| formula | symmetry | system | experiment | functional | remark | result |
|---|---|---|---|---|---|---|
| CaFe2BiO6 | R3 | - | - | DFT-PBEsol | - | electronic DOS in a window of about ±0.4 eV centered on the Fermi energy 0.474 states/eV per atom; maximum local spin moment 2.606 μ_B |
| La5Sn3Cl | P6_3/mcm | point defect C_Cl, 1 out of 4 | - | DFT-PBEsol | - | electronic DOS in a window of about ±0.4 eV centered on the Fermi energy 0.790 states/eV per atom |
| CmO2 | Fm-3m | point defect F_O, 1 out of 16 | - | DFT-PBEsol | - | a-axis length 5.381 Å; doped-site bond distance d_avg, averaged over the 4 nearest neighbours 2.391 Å; relative change in mean atomic volume 1.332 % |
| NaC2O2 | P21/c | K substituting for Na, 1 in 8 | - | SevenNet-l3i5+D3(BJ) (machine-learned potential) | - | substitution energy -0.09 eV |
| Ba2PoMnO6 | Fm-3m | (110) surface, 11.6 Å film | - | DFT-HSE06 | not the ground state | CBM depth below vacuum 3.74 eV |
| MgOsO4 | - | (010) film, about 13 Å thick ({110} on the underlying tetragonal axes), with Se for the outermost O | - | DFT-PBEsol | - | vacuum work function 5.05 eV |
| Hf6NiSi2 | P-62m | point defect Ge_Si, 1 out of 6 | - | DFT-r2SCAN | - | a-axis length 7.459 Å; lattice parameter c 3.473 Å; doped-site bond distance d_avg, averaged over the 9 nearest neighbours 2.865 Å; relative change in mean atomic volume 0.372 % |
| NiCu7Zn4 | P-1 | point defect V_Zn (q = 0) (site 2 of 2), 24-site supercell | - | DFT-HSE06 | - | electronic DOS in a window of about ±0.4 eV centered on the Fermi energy 0.253 states/eV per atom |
| Ti2MoAl3 | - | (100) film, about 8 Å thick (on the ordered crystal's own axes), with Si for the outermost Al | - | DFT-HSE06 | - | calculated electronic band gap 0.00 eV |
| Ti5MoRu4(101) | P4/mmm | d_slab = 12.0 Å | - | DFT-r2SCAN | - | electronic DOS in a window of about ±0.2 eV centered on the Fermi energy 0.542 states/eV per atom |
| iron(III) chloride | P1 | - | FeCl3 (R-3): ordered moment 4.3 μB (for Fe, at 4.2 K, by neutron diffraction) | optB86b-vdW+U | - | maximum local spin moment 3.976 μ_B |
| LaMn2BSi2 | P4/mmm | C substituting for B, 1 in 4 | - | DFT-HSE06 | doubtful: it includes the strain energy of another functional's geometry | substitution energy -2.08 eV |
| TiGeO4(100) | C2/m | d_slab = 9.3 Å | - | rigid-ion Morse (force field) | - | E_surf 1.38 J/m^2 |
| Co2AgZn9 | P4/mmm | - | - | DFT-PBEsol | - | electronic DOS in a window of about ±0.4 eV centered on the Fermi energy 0.458 states/eV per atom |
| IrPdZnSn | I-4m2 | - | - | DFT-HSE06 | - | electronic DOS in a window of about ±0.4 eV centered on the Fermi energy 0.252 states/eV per atom |
| Ba2CdBi2(100) | Cmc2_1 | d_slab = 7.5 Å | - | DFT-r2SCAN | - | E_surf 0.64 J/m^2 |
| Zn4SSe3(11-20) | P3m1 | d_slab = 9.8 Å | - | PBEsol+D3(BJ) | - | CBM depth below vacuum 3.69 eV |
| CaRhSn2 | - | (001) thin film, t ≈ 15 Å, outermost Sn atoms replaced with Pb | - | DFT-PBEsol | - | vacuum work function 3.81 eV |
| LaAuZn2Ge(100) | I4mm | d_slab = 8.5 Å | - | DFT-PBEsol | - | vacuum work function 3.60 eV |
| TiNb2Si2 | P4/mbm | point defect In_Si, 1 out of 12 | - | DFT-r2SCAN | - | a-axis length 6.724 Å; lattice parameter c 3.509 Å; doped-site bond distance d_avg, averaged over the 9 nearest neighbours 2.720 Å; relative change in mean atomic volume 2.149 % |
| Ta4ReMo2Ir | Pmmm | - | - | DFT-HSE06 | - | calculated electronic band gap 0.00 eV |
| strontium zinc oxide | R-3m | - | - | vdW-DF-cx | - | lowest ω_opt(Γ) (< 0 if imaginary) 116.4 cm^-1 |
| TaPtSSe3 | P3m1 | Sb substituting for Se (site 3 of 3), 1 in 12 | - | r2SCAN+rVV10 | - | substitution energy 0.89 eV |
| LiFeO3 | R-3 | point defect Li_Fe (q = 0), 40-site supercell | - | DFT-HSE06 | doubtful | calculated widest DOS gap near the Fermi level EF 0.790 eV |